Computed values

1. β-Y2Si2O7 in No. 12, under an applied pressure of 3 GPa: DFT-HSE06 unit cell dimension a 6.837 Å, lattice parameter b 8.915 Å, unit cell dimension c 4.701 Å, mass per unit volume 4.095 g/cm³, nearest-neighbor distance averaged over all atoms 1.731 Å, mean distance between the yttrium site and the 6 closest atoms 2.253 Å; vs experiment: Y2Si2O7 (C2/m): a = 6.9, b = 8.98, c = 4.72 Å (on the paper's own axes); Y2Si2O7 (β, C2/m) at ambient pressure: density = 4.02 g/cm³ (theoretical (X-ray) density)
2. ordered Ta1.5Nb0.5O5 in No. 8, under an applied pressure of 8 GPa: DFT-HSE06 (remark: doubtful: the cell's symmetry or starting geometry may have kept it from a lower structure) electron effective mass 1.15 m0
3. NiCoHf2Si2Ge2 in No. 6, ordering with Pm symmetry, 75% of pairs unlike: AM05 average DOS within approximately ±0.4 eV of the Fermi level 0.423 states/eV per atom
4. In2Cu9Ge in No. 123: WC formation enthalpy 0.04 eV atom⁻¹
5. Ir8Re in No. 139: DFT-r2SCAN incompressibility 379 GPa
6. NbS in No. 187, +1.5% [1-100] uniaxial strain: SCAN+rVV10 average DOS within approximately ±0.2 eV of the Fermi level 0.594 states/eV per atom, mean Fermi velocity ⟨vF⟩ 5.891 10⁵ m/s, E(ε) − E(0) 2.511 meV per atom, axial stress under uniaxial loading (tensile positive) 3.600 GPa
7. MoFeSe4Cl in No. 129: vdW-DF-C09 net magnetic moment μ 0.00 μB per atom
8. Al2In4NAs5 in No. 156, -2% equibiaxial strain in (0001): PET-OMat-S (machine-learned potential) E(ε) − E(0) 7.422 meV per atom, average in-plane stress (tensile positive) -2.406 GPa